First-principles data

* half-Heusler titanium cobalt antimonide: optB86b-vdW a-axis length 5.852 Å [lab value: a = 5.872 Å (MgAgAs type (half-Heusler))]
* C15 GdAl2: r2SCAN+rVV10 a-axis length 7.868 Å [lab value: a = 7.9 Å (powder)]
* α-manganese molybdate: r2SCAN+D4 a-axis length 10.448 Å, length of lattice vector b 9.438 Å, c-axis lattice parameter 7.123 Å, β 106.88 deg [lab value: a = 10.469, b = 9.516, c = 7.143 Å (single crystal, single-crystal X-ray diffraction, on the paper's own axes)]
* antifluorite Li2S [Fm-3m]: HSE06+D3 a-axis length 5.527 Å [lab value: a = 5.72 Å (cF12)]
* scheelite-type barium tungstate [I41/a, #88]: PBE+U a-axis length 5.703 Å, c-axis lattice parameter 12.810 Å [lab value: a = 5.64, c = 12.689 Å (tetragonal)]
* BaY2CuO5 [Pnma]: revPBE+D3 a-axis length 12.154 Å, length of lattice vector b 5.662 Å, c-axis lattice parameter 7.151 Å [lab value: a = 12.175, b = 5.659, c = 7.129 Å (293 K, diffraction, on the paper's own axes)]
* α-rhodium sesquioxide: BEEF-vdW a-axis length 5.217 Å, c-axis lattice parameter 14.088 Å [lab value: a = 5.11, c = 13.83 Å (D5_1 type (corundum))]
* marokite (CaMn2O4): LDA a-axis length 3.105 Å, length of lattice vector b 9.608 Å, c-axis lattice parameter 9.498 Å [lab value: a = 3.149, b = 9.98, c = 9.66 Å (280 K, diffraction, on the paper's own axes)]
* AlB2-type lutetium diboride: vdW-DF3-opt2 a-axis length 3.220 Å, c-axis lattice parameter 3.683 Å [lab value: a = 3.246, c = 3.704 Å (hexagonal)]
* CeTe3 [Cmcm]: BLYP (remark: it relaxed far from the starting structure) a-axis length 4.505 Å, length of lattice vector b 37.599 Å, c-axis lattice parameter 4.559 Å [lab value: b = 26.02 Å (single crystal, X-ray diffraction, on the paper's own axes)]
* ZrSeS [P3m1, #156]: LDA a-axis length 3.646 Å, c-axis lattice parameter 5.817 Å
* FePS3 (iron phosphorus trisulfide) [C2/m, #12]: r2SCAN0 a-axis length 5.968 Å, length of lattice vector b 10.356 Å, c-axis lattice parameter 7.021 Å, β 106.60 deg [lab value: a = 5.947, b = 10.3, c = 6.722 Å (monoclinic C2/m layered, diffraction, on the paper's own axes)]